{"formula": "CoSr2Ge", "sg": "R3m, no. 160", "case": "ε_[0001] = +2%, uniaxial", "xc": "r²SCAN", "remark": "doubtful", "average Fermi velocity [10⁵ m/s]": 3.010}
{"formula": "chalcopyrite copper indium ditelluride", "experimental value": "Poisson's ratio 0.313, longitudinal speed of sound 3.516 km/s (polycrystal, 295 K, ultrasonic pulse-echo), transverse speed of sound 1.853 km/s (polycrystal, 295 K, ultrasonic pulse-echo), Debye temperature 195 K (chalcopyrite)", "xc": "optB88-vdW", "stiffness matrix element C44 [GPa]": 23.35, "ν_VRH": 0.322, "longitudinal sound speed in the polycrystalline material [km s⁻¹]": 3.439, "polycrystalline transverse sound velocity [km s⁻¹]": 1.764, "Debye temperature derived from elastic moduli [K]": 185.4}
{"formula": "Al3Pd4MgCa2", "sg": "P-4m2, no. 115", "xc": "LDA", "remark": "doubtful: it includes the strain energy of another functional's geometry", "formation energy from the elements [eV atom⁻¹]": -0.7}
{"formula": "Ba4Ge3O10", "sg": "I4/mmm, no. 139", "xc": "r²SCAN", "computed energy band gap [eV]": 1.0}
{"formula": "AuSrAs", "sg": "P-6m2, no. 187", "case": "(0001) in-plane biaxial strain of +0.8%", "xc": "v2-sregTM", "DOS near EF (about ±0.2 eV) [states/eV per atom]": 0.079}
{"formula": "Pd3Fe5Cr2", "sg": "P2/m, no. 10", "xc": "PBEsol", "remark": "doubtful", "calculated density [g/cm^3]": 9.517, "nearest-neighbor distance averaged over all atoms [Å]": 2.486, "cell length a [Å]": 4.477, "unit-cell edge length b [Å]": 2.603, "cell length c [Å]": 10.60, "β (conventional cell) [deg]": 96.85}
{"formula": "Pd3Cr", "sg": "I4/mmm, no. 139", "case": "at 7.5 GPa", "xc": "r²SCAN", "DOS near EF (about ±0.2 eV) [states/eV per atom]": 1.173, "degree of spin polarisation around EF [%]": 67.68, "maximum atom-resolved spin moment [μB]": 3.437}
{"formula": "Al2Ga2N3P", "sg": "R3m, no. 160", "case": "(0001) in-plane biaxial strain of -0.5%", "xc": "PBEsol", "atomic volume [Å³ per atom]": 13}